{"formula": "tetragonal PH₄F", "sg": "#129", "xc": "r2SCAN+D4", "volume [Å³/atom]": 8}
{"formula": "monoclinic GaAlO₃", "sg": "#12", "xc": "DFT-r2SCAN", "volume [Å³/atom]": 10}
{"formula": "K4WO4Te", "sg": "Pm", "xc": "r2SCAN+rVV10", "volume [Å³/atom]": 25}
{"formula": "tetragonal calcium lanthanum copper oxide (CaLa₂Cu₂O₆)", "sg": "#107", "xc": "DFT-r2SCAN", "volume [Å³/atom]": 13}
{"formula": "rhombohedral rubidium vanadium fluoride (RbVF₃)", "sg": "#166", "xc": "r2SCAN+U", "volume [Å³/atom]": 15, "experiment": "RbVF3 (Pm-3m): volume 14.63 Å³/atom (diffraction)"}
{"formula": "orthorhombic lutetium aluminum fluoride (LuAlF₆)", "sg": "#65", "xc": "DFT-r2SCAN", "volume [Å³/atom]": 14}
{"formula": "triclinic Pb₅Ta₂O₈I₄", "sg": "#1", "xc": "DFT-r2SCAN", "volume [Å³/atom]": 23}
{"formula": "rhombohedral magnesium cadmium boride (Mg₂CdB₂)", "sg": "#166", "xc": "DFT-r2SCAN", "volume [Å³/atom]": 14}